When KCdP [P63/mmc] is calculated with DFT-LDA, the volume is 26 Å³/atom.

We ran DFT (PBEsol) on Ti3Co6NiPt2 [C2/m] and found that its volume is 12 Å³/atom.

We ran PET-OMat-S (machine-learned potential) on ScTi3N4 [Cmmm] and found that its volume is 10 Å³/atom.

When MgZrZn2 [Fm-3m] is calculated with vdW-DF-cx, the volume is 17 Å³/atom.

We ran DFT (PBEsol) on Ag2SiS3 [Cmc21] and found that its volume is 21 Å³/atom.

We ran HSE06 hybrid DFT on CdHg5Te6 [P3m1] and found that its volume is 35 Å³/atom.

We ran PET-MAD-S 1.6 (machine-learned potential) on MoSi [Pm-3m] and found that its volume is 14 Å³/atom.

We ran r2SCAN+D4 on Li2MgZnN2 [R3m] and found that its volume is 10 Å³/atom.

When RbKAg2Se2 [P-3m1] is calculated with r2SCAN meta-GGA, the volume is 28 Å³/atom.

We ran DFT (PBEsol) on Ti2W [I4/mmm] and found that its volume is 16 Å³/atom.

We ran r2SCAN meta-GGA on Hf5Al [Cmmm] and found that its volume is 21 Å³/atom.

When TlAlPAs [R3m] is calculated with r2SCAN+D3(BJ)-ATM, the volume is 25 Å³/atom.

We ran DFT (PBEsol) on WVRu6 [P-6m2] and found that its volume is 14 Å³/atom.

When fcc silver (+1.5% biaxial strain in the (111) plane) is calculated with SCC-DFTB (tight binding), the volume is 19 Å³/atom. In the lab, unstrained Ag (Fm-3m) shows a volume of 17.06 Å³/atom (diffraction).

We ran r2SCAN+SOC on HfTiVN3 [P3m1] (+1.6% biaxial strain in the (0001) plane) and found that its volume is 10 Å³/atom.

When Cs2SeI4 [I4/mmm] is calculated with DFT-LDA, the volume is 45 Å³/atom.